First-principles data

[LMBJ] beta-tridymite silicon(IV) oxide (No. 194), +1.2% shear strain between [1-100] and [0001]: theoretical band gap = 9.2 eV; vs experiment: unstrained SiO2 (phase not stated): band gap = 9.0 eV (indirect)
[PBEsol] Cl5Hg2K (No. 71): theoretical band gap = 1.2 eV
[HSE06] PtSe2Te2V (No. 164), on the lattice of TaPtSe2Te2: theoretical band gap = 0.0 eV
[PBEsol] Mg2S2SeZn (No. 36): theoretical band gap = 2.6 eV
[HSE06] C2InPbSc4 (No. 187): theoretical band gap = 0.0 eV
[HSE06] CsPCl6 (F-43m): theoretical band gap = 3.3 eV
[HSE06] BiMnO4 (No. 141), spins parallel: theoretical band gap = 0.5 eV
[PBEsol] Ge4IrNiZr2 (No. 6), +3% uniaxial strain along [001]: theoretical band gap = 0.0 eV
[PBEsol] AlGaN2 (P3m1), P3m1 order with 38% unlike pairs: theoretical band gap = 2.8 eV
[HSE06] GaInN4Sc2 (No. 44): theoretical band gap = 2.7 eV
[GLLB-SC] monoclinic Ba2BiO6Ta, +3% biaxial strain in the (010) plane, other dimensions held: theoretical band gap = 4.5 eV; vs experiment: Ba2BiO6Ta (R-3): band gap = 3.2 eV (film, 40 nm, optical absorption)
[HSE06+D3(BJ)] C8H10N2 (P21/c), at 4 GPa: theoretical band gap = 7.2 eV
[M06-SX] cadmium(II) selenide (No. 166): theoretical band gap = 1.4 eV; vs experiment: CdSe (wurtzite, P63mc): band gap = 1.73 eV
[optB88-vdW] Ti5Al11 (P4mm), +2.4% uniaxial strain along [110]: theoretical band gap = 0.0 eV
[PBEsol+D3(BJ)] GaIn2SSe2 (No. 156), +3.6% shear strain between [1-100] and [0001]: theoretical band gap = 0.5 eV
[HSE06] GeO2S2Sr2 (No. 12): theoretical band gap = 3.4 eV